GaAlS3 (R32) by WC => computed minimum vertical band gap 1.626 eV
wurtzite CdTe (P63mc) by r2SCAN0 => computed minimum vertical band gap 2.433 eV [expt.: CdTe (P63mc): band gap 1.47 eV (film, UV-Vis absorption)]
lutetium niobate (LuNbO4) (P-4m2) by HSE03 => computed minimum vertical band gap 3.075 eV
ordered Mg0.5Cd0.5Te (Cm) by HSE06@PBE => computed minimum vertical band gap 2.069 eV
CuPt-ordered InP0.5As0.5, (0001) plane strained biaxially by -1.5% by HSE03 => computed minimum vertical band gap 0.523 eV
Sc2InAl3N6 (Cm), (001) plane strained biaxially by -3% by DFT (PBEsol) => computed minimum vertical band gap 1.885 eV
ordered AlP0.5As0.5 (Cm) by DFT (PBE) => computed minimum vertical band gap 1.794 eV
PbSnCl4 (R-3m), (11-20) plane strained biaxially by -3.6% by PBE0@PBE => computed minimum vertical band gap 4.720 eV
6H-SiC (P63mc), started as P63mc (form 2) by DFT-LDA => computed minimum vertical band gap 3.085 eV [expt.: SiC (cubic, F-43m): smallest direct gap 6.0 eV (300 K)]
magnesium orthostannate (Mg2SnO4) (Fd-3m), using the Mg2GeO4 cell parameters by HSE06@PBE => computed minimum vertical band gap 4.317 eV
calcium chloride (CaCl2) (Fm-3m), (001) plane strained biaxially by +1% by DFT (PBEsol) => computed minimum vertical band gap 4.658 eV [expt.: unstrained CaCl2 (Pnnm): band gap 10.5 eV (single crystal, XPS and quantum yield)]
Ga2NBr (P3m1) by HSEsol => computed minimum vertical band gap 0.595 eV